Simulation summary

[SevenNet-l3i5 (machine-learned potential)] trigonal yttrium bismuth indium oxide (YBiIn₂O₆) (P3̄m1): polycrystalline shear modulus in the Voigt-Reuss-Hill approximation = 48.62 GPa, modulus of elasticity (Hill average) = 129.8 GPa, single-crystal elastic constant C11 = 202.5 GPa, single-crystal elastic constant C12 = 115.2 GPa, single-crystal elastic constant C13 = 97.24 GPa, single-crystal elastic constant C33 = 165.5 GPa
[PET-OMat-S (machine-learned potential)] monoclinic titanium tungsten nickel silicide (Ti₂WNiSi₄) (Pm): polycrystalline shear modulus in the Voigt-Reuss-Hill approximation = 59.29 GPa, modulus of elasticity (Hill average) = 158.6 GPa
[SevenNet-l3i5 (machine-learned potential)] tetragonal lead zirconium titanium oxide (Pb₂ZrTiO₆) (P4/mmm), started as P4/mmm: polycrystalline shear modulus in the Voigt-Reuss-Hill approximation = 78.18 GPa, modulus of elasticity (Hill average) = 202.2 GPa, single-crystal elastic constant C11 = 268.9 GPa, single-crystal elastic constant C12 = 126.0 GPa, single-crystal elastic constant C13 = 99.25 GPa, single-crystal elastic constant C33 = 279.1 GPa; vs experiment: PbZr0.5Ti0.5O3 (alloy): shear modulus = 30 GPa (ceramic, sample possibly porous)
[SevenNet-0 (machine-learned potential)] orthorhombic MoSiO₄ (Cmmm): polycrystalline shear modulus in the Voigt-Reuss-Hill approximation = 81.05 GPa, modulus of elasticity (Hill average) = 218.0 GPa, largest normal-mode wavenumber at the simulation cell's Brillouin-zone center = 834.8 cm^-1, Poisson's ratio from the Hill-averaged bulk and shear moduli = 0.345, aggregate compressional wave velocity V_P = 8.029 km/s, polycrystalline shear wave velocity = 3.909 km/s
[MACE-MPA-0 (machine-learned potential)] tetragonal ordered Cd₀.₅Zn₀.₅O (P4̄m2): polycrystalline shear modulus in the Voigt-Reuss-Hill approximation = 26.69 GPa, modulus of elasticity (Hill average) = 74.02 GPa, single-crystal elastic constant C11 = 163.1 GPa, single-crystal elastic constant C12 = 63.41 GPa, single-crystal elastic constant C13 = 99.62 GPa, single-crystal elastic constant C33 = 128.0 GPa
[PET-MAD-S 1.6 (machine-learned potential)] tetragonal Au₄NBr (I4̄m2): polycrystalline shear modulus in the Voigt-Reuss-Hill approximation = 8.40 GPa, modulus of elasticity (Hill average) = 24.45 GPa, single-crystal elastic constant C11 = 97.86 GPa, single-crystal elastic constant C12 = 95.14 GPa, single-crystal elastic constant C13 = 79.75 GPa, single-crystal elastic constant C33 = 128.8 GPa
[PET-OMat-S (machine-learned potential)] NbP (P-6m2): polycrystalline shear modulus in the Voigt-Reuss-Hill approximation = 116.2 GPa, modulus of elasticity (Hill average) = 287.9 GPa, energy relative to the I41md phase = -3.80 meV per atom, Poisson's ratio from the Hill-averaged bulk and shear moduli = 0.239, aggregate compressional wave velocity V_P = 7.308 km/s, polycrystalline shear wave velocity = 4.280 km/s
[PET-OMat-S+D3(BJ) (machine-learned potential)] cubic cesium sodium aluminum chloride (Cs₂NaAlCl₆) (Fm3̄m): polycrystalline shear modulus in the Voigt-Reuss-Hill approximation = 14.29 GPa, modulus of elasticity (Hill average) = 35.84 GPa, single-crystal elastic constant C11 = 43.03 GPa, single-crystal elastic constant C12 = 14.89 GPa, single-crystal elastic constant C44 = 14.44 GPa, Poisson's ratio from the Hill-averaged bulk and shear moduli = 0.254
[PBE] trigonal Te: polycrystalline shear modulus in the Voigt-Reuss-Hill approximation = 14.91 GPa, modulus of elasticity (Hill average) = 36.10 GPa, single-crystal elastic constant C11 = 28.85 GPa, single-crystal elastic constant C12 = 6.66 GPa, single-crystal elastic constant C13 = 19.94 GPa; vs experiment: shear modulus = 16 GPa (trigonal), Young's modulus = 42.66 GPa, C11 = 32.57 GPa (single crystal), C12 = 8.45 GPa (single crystal), C13 = 26 GPa
[PET-OMat-S (machine-learned potential)] rhombohedral zirconium ruthenium nickel silicide (Zr₂RuNiSi₂) (R3̄m): polycrystalline shear modulus in the Voigt-Reuss-Hill approximation = 42.57 GPa, modulus of elasticity (Hill average) = 115.3 GPa, single-crystal elastic constant C11 = 171.8 GPa, single-crystal elastic constant C12 = 109.6 GPa, single-crystal elastic constant C13 = 107.6 GPa, single-crystal elastic constant C33 = 193.6 GPa
[MACE-MPA-0 (machine-learned potential)] trigonal GeSi₅C₅Sn (P3m1): polycrystalline shear modulus in the Voigt-Reuss-Hill approximation = 74.75 GPa, modulus of elasticity (Hill average) = 191.1 GPa, single-crystal elastic constant C11 = 237.5 GPa, single-crystal elastic constant C12 = 74.52 GPa, single-crystal elastic constant C13 = 103.6 GPa, single-crystal elastic constant C33 = 257.9 GPa
[SevenNet-0 (machine-learned potential)] K2NbSbO6 (Fm-3m): polycrystalline shear modulus in the Voigt-Reuss-Hill approximation = 101.7 GPa, modulus of elasticity (Hill average) = 249.3 GPa, Poisson's ratio from the Hill-averaged bulk and shear moduli = 0.226, aggregate compressional wave velocity V_P = 7.670 km/s, polycrystalline shear wave velocity = 4.563 km/s, θ_D^el = 636.0 K